trigonal Br6 Sb1 Tl1 Zn1 (#149) by vdW-DF3-opt2 -> ΔHf -0.95 eV atom⁻¹
Cr2GaN MAX phase by OFR2 (remark: doubtful: it includes the strain energy of another functional's geometry) -> ΔHf -0.39 eV atom⁻¹
tetragonal Mo1 Nb2 O10 W1 (#115) by DFT-PBEsol -> ΔHf -2.34 eV atom⁻¹
monoclinic Cu1 I2 (#12) by rev-vdW-DF2 -> ΔHf -0.41 eV atom⁻¹
cubic Co1 Fe1 Ta1 Ti1 (#216) by mBEEF -> ΔHf -0.35 eV atom⁻¹
Ti3Cu4 (I4/mmm) by SCAN (remark: doubtful: it includes the strain energy of another functional's geometry) -> ΔHf -0.18 eV atom⁻¹ [expt.: formation enthalpy = -68 kJ/mol, or -0.1 eV/atom (calorimetry)]
LiAgIn2Se4 (Aem2) by AM05 (remark: doubtful: it includes the strain energy of another functional's geometry) -> ΔHf -0.58 eV atom⁻¹
monoclinic Ag6 Au1 Cu3 (#5) by SevenNet-l3i5 (machine-learned potential) -> ΔHf 0.06 eV atom⁻¹
tetragonal Ba2 Hg1 Ir1 N1 (#123) by hybrid DFT (HSE06) -> ΔHf -0.55 eV atom⁻¹
cubic Mg2 O1 Sc6 (#225) by DFT-PBEsol -> ΔHf -0.69 eV atom⁻¹
Ba3ZnS4 (R-3c) by hybrid DFT (HSE06) -> ΔHf -1.94 eV atom⁻¹
orthorhombic As2 Mo2 P1 (#44), Imm2 ordered phase, 30% dissimilar pairs by revTPSS (remark: doubtful: it includes the strain energy of another functional's geometry) -> ΔHf -0.30 eV atom⁻¹